First-principles data

According to DFT (r2SCAN), HfTi5N6 (C2/m) has a volume of 10 Å³/atom. At the r2SCANh level, MgCd11Zn4S16 (I-42m) shows a volume of 24 Å³/atom. According to hybrid DFT (HSE06), LaSb3O9 (No. 63) has a volume of 13 Å³/atom. Experiment gives LaSb3O9 (P21/m) a volume of 13.25 Å³/atom (293 K, diffraction). According to DFT (r2SCAN), HgCd4Te5 (No. 82) has a volume of 35 Å³/atom. At the r2SCAN+rVV10 level, NbO(AsO4) (P4/n) shows a volume of 12 Å³/atom. At the r2SCAN+rVV10 level, CaMg3O4 (No. 221) shows a volume of 11 Å³/atom. At the DFT-PBEsol level, CaAg6Si2 (No. 123) shows a volume of 18 Å³/atom. At the r2SCAN+U level, Nb8WMo7O32 (No. 42) shows a volume of 12 Å³/atom. According to DFT (r2SCAN), Cu2In2Te3S (No. 5) has a volume of 28 Å³/atom. At the DFT (r2SCAN) level, HeSr6Pt21Ga36 (No. 174) (treated as non-magnetic) shows a volume of 18 Å³/atom. According to DFT (r2SCAN), PdCu3Ga8 (Pm-3m) has a volume of 16 Å³/atom. According to DFT (r2SCAN), Ba12La7ScTi8Nb8O60 (No. 156) has a volume of 13 Å³/atom.